Calculations on Ge5Si3 (space group P3m1) (at 4 GPa) with GFN1-xTB (tight binding) yield a cell volume per atom of 22 Å³/atom. With PBEsol+D3, we obtain for Ga4N3As (space group Pmm2) (+1.5% shear strain between [010] and [100]) a DOS near EF (about ±0.2 eV) of 0.087 states/eV per atom. Calculations on C15 MgZn2 (space group Fd-3m) with r2SCAN yield a cell volume per atom of 16 Å³/atom. Measurements on MgZn2 (P63/mmc) find a volume of 16.23 Å³/atom (diffraction). Calculations on Bi2Sb2S3Se3 (space group R3m, No. 160) (at 2 GPa) with HSE03 yield a calculated bandgap energy of 0.4 eV. With PBEsol, we obtain for ReTaS4 (space group P-6m2, No. 187) (at 6 GPa) a calculated bandgap energy of 0.0 eV. With PBE, we obtain for Rb2PbZnBr6 (space group P4/mmm) (at 1.5 GPa) an a-axis length of 5.676 Å, a c lattice constant of 10.78 Å, a mass per unit volume of 4.413 g/cm3 and a mean NN distance of 2.888 Å. With PET-MAD-S 1.6 (machine-learned potential), we obtain for Mo2GaLiO8 (space group P-1, No. 2) (biaxial ε∥ = -1.2%, (010) plane) a cell volume per atom of 13 Å³/atom. Experimentally, unstrained Mo2GaLiO8 (P-1) has a volume of 12.93 Å³/atom (293 K, diffraction). With PBEsol, we obtain for RuO2 (space group P42/mnm) (+2.4% biaxial strain in the (001) plane) a cell volume per atom of 11 Å³/atom. Measurements on unstrained RuO2 (P42/mnm) find a volume of 10.46 Å³/atom (diffraction). Calculations on a sheet of BiSb3S6 with PBE (remark: doubtful) yield a CBM depth below vacuum of 3.9 eV. With PBEsol, we obtain for liberite (lithium beryllium silicate) ([010] axis strained uniaxially by +0.75%) an a-axis length of 4.698 Å, a lattice parameter b of 4.980 Å, a c lattice constant of 7.682 Å, a mass per unit volume of 2.685 g/cm3, a mean NN distance of 1.717 Å and a shortest bond length from O to its first coordination sphere of 1.639 Å. Experimentally, Li2BeSiO4 (Pc) has a = 4.702 Å (single crystal, single-crystal X-ray diffraction, on the paper's own axes). Experimentally, unstrained Li2BeSiO4 (liberite, Pc) has a density of 2.688 g/cm³. With PBEsol, we obtain for In3ScN4 (space group P-43m) a calculated bandgap energy of 1.0 eV. Calculations on Cu2AgAl (space group P2/m, No. 10) with r2SCAN yield a DOS near EF (about ±0.2 eV) of 0.279 states/eV per atom and a Fermi-surface average of vF of 9.464 10⁵ m/s.